Crystal; Symmetry; Case; Functional; E_f [eV per atom]; measured
La3Y2Sb3As; P63/mcm; -; r2SCAN; -1.33; -
K4(SO4)Te; P3m1; -; r2SCAN+rVV10; -1.80; -
Zr6Ta2Mo2C9; R-3m; -; r2SCAN; -0.79; -
Pt2Al3; P-3m1; -; r2SCAN; -1.08; formation enthalpy = -475 kJ/mol (quoted from the de Boer and Pretorius compilations)
BeP2O5F2; I213; -; r2SCAN; -2.61; -
FeCuAl2; Fm-3m; nonmagnetic calculation; r2SCAN; -0.12; -
SrLa2O3(O2); P63/mmc; -; r2SCAN; -2.99; -
Cs3LiSi5; Imm2; nonmagnetic calculation; r2SCAN; -0.07; -
BiSbO3; F-43m; -; PBE; -1.20; -
Ti4TaN5; I4/mmm; -; r2SCAN; -1.76; -
ordered In0.5Al0.5P; I-42d; -; r2SCAN+rVV10; -0.54; -
Na5InS4; P21/m; -; r2SCAN; -1.23; -
UPtGe; R3m; -; r2SCAN; -0.68; -
Rb2Mn5O8; C2; -; r2SCAN; -1.97; -
BiMoI4Br2; C2; -; r2SCAN+rVV10; -0.49; -
BaAl4S7; Cmm2; -; r2SCANh; -1.54; -